Computed values

Compound, Space group, Case, Theory, Remark, Result, experiment
Cu2CdSiTeSe3, Cm, -, HSE06, -, calculated E_g (direct) 1.38 eV; bandgap calculated with spin–orbit coupling (SOC) 1.26 eV, -
Mg3Zr4N7, C2/m, (010) surface, r2SCAN, -, surface energy 1.34 J m⁻², -
Ba23In16SnP32, P2, no spin, HSEsol, -, atomic volume 29.1 Å3/atom, -
CsMoTcO7 (cesium molybdenum technetium oxide), Cmc21, (1 5 0) surface, r2SCAN+U+rVV10, perhaps lowered by a distortion, surface energy 0.33 J m⁻², -
orthorhombic LaBO3, -, -, r2SCAN, -, elongation of the equilibrium morphology 1.03; Wulff shape flatness 1.28; area fraction of the dominant facet family in the Wulff shape 30 %; surface energy weighted by Wulff facet area fractions 0.89 J m⁻²; formation energy at a particle size of 5 nm -3.253 eV atom⁻¹; ECS sphericity 0.92, -
intermetallic Pd3AuZn3In, R3m, -, r2SCAN, -, E_form -0.47 eV atom⁻¹, -
alpha-NaFeO2-type KBiS2, -, -, rev-vdW-DF2, -, atomic volume 26.9 Å3/atom, "volume = 27.18 Å³/atom (293 K, diffraction)"
IrSn2Ge (iridium tin germanide), P21/c, -, r2SCAN, -, modulus of rigidity 46 GPa; E-modulus 116 GPa, -
intermetallic Au3Zn, I4/mmm, -, r2SCAN, -, modulus of rigidity 30 GPa; E-modulus 84 GPa, -
Hf2Nb4Ge6Sb5Te, P4mm, -, r2SCAN, -, Wulff shape flatness 3.89; area fraction of the dominant facet family in the Wulff shape 65 %; surface energy weighted by Wulff facet area fractions 0.65 J m⁻²; formation energy at a particle size of 5 nm -0.304 eV atom⁻¹; ECS sphericity 0.69, -
CrNb4S4 (chromium niobium sulfide), I4/m, -, r2SCAN, -, bulk modulus B 131 GPa, -
LaVO4 (lanthanum vanadium oxide), I41/a, -, r2SCAN+rVV10, -, calculated E_gap 3.51 eV, "LaVO4 (monoclinic monazite, P21/c): band gap = 3.4 eV (powder, 300 K, diffuse reflectance)"
Zr2N2Te, P63/mmc, -, r2SCAN, -, atomic volume 16.8 Å3/atom, -
Ag23Hg(AsO4)7(SO4), P1, spin-paired calculation, HSE06, -, E_form -0.68 eV atom⁻¹, -
Ca12Ga8Al3Si12AsN36, P1, -, r2SCAN, -, modulus of rigidity 90 GPa; E-modulus 229 GPa, -
intermetallic La2Pd2Pb, P4/mbm, -, r2SCAN, -, modulus of rigidity 28 GPa; E-modulus 75 GPa, -
Fe8Co2Ge (iron cobalt germanide), C2/m, interstitial H (H_i), r2SCAN, -, H binding energy (one added atom) -0.34 eV; volume change on inserting one H atom 3.1 Å³; H-induced change in net cell magnetic moment (one atom added) 0.13 Bohr magnetons; decrease in total magnetic moment on adding one H atom -0.13 Bohr magnetons, -
Y3AsS3, Pm-3m, -, r2SCAN+rVV10, -, total magnetic moment per atom 0.00 μB/atom, -
intermetallic Ta4Ir5Ga, P2/m, -, r2SCAN, -, modulus of rigidity 93 GPa; E-modulus 250 GPa, -
Cs2Ca2BiSb (cesium calcium bismuth antimonide), P4mm, -, HSE06, -, calculated E_gap 1.98 eV, -
intermetallic ThPt63, Fm-3m, -, r2SCAN, -, modulus of rigidity 56 GPa; E-modulus 157 GPa, -
Tl2Zn3S4 (thallium zinc sulfide), Ibam, -, HSE06, -, calculated E_gap 2.32 eV, -
Tl4MnRu3O14 (thallium manganese ruthenium oxide), R-3m, -, r2SCAN, -, modulus of rigidity 81 GPa; E-modulus 210 GPa, -
Ta3Cr2Si3B, P63/mcm, -, r2SCAN, -, modulus of rigidity 138 GPa; E-modulus 337 GPa, -
CoAlO3 (cobalt aluminum oxide), Pna21, "(0 1 0) surface, spin-paired calculation", r2SCAN, -, E_vac − E_VBM 6.30 eV, -
LaCoSi, P4/nmm, -, r2SCAN, -, atomic volume 20.2 Å3/atom, -
PbHfO3 (lead hafnium oxide), R3c, neutral vacancy on the O sublattice (VO), r2SCAN, -, total magnetic moment difference (cell with one vacancy minus perfect cell) 0.00 Bohr magnetons, -
PtAlSi (platinum aluminum silicide), P42/mmc, (1 0 1) surface, r2SCAN, -, surface energy 1.27 J m⁻², -
Rh2InH2, I4/mmm, -, r2SCAN+rVV10, -, mass density 10.20 g cm⁻³; energy relative to the most stable decomposition products 11 meV per atom; energy of cohesion 4.02 eV atom⁻¹; density of states at the Fermi level 0.27 per eV per atom, -
TaNCl2, P63/m, -, HSE06, -, calculated E_g (direct) 3.26 eV; bandgap calculated with spin–orbit coupling (SOC) 3.15 eV, -
Zn5InTe6 (zinc indium telluride), R3m, -, r2SCAN, -, bulk modulus B 46 GPa, -
pyrochlore Y2Ti2O7, Fd-3m, -, r2SCAN+U, -, atomic volume 11.7 Å3/atom, "volume = 11.70 Å³/atom (293 K, diffraction)"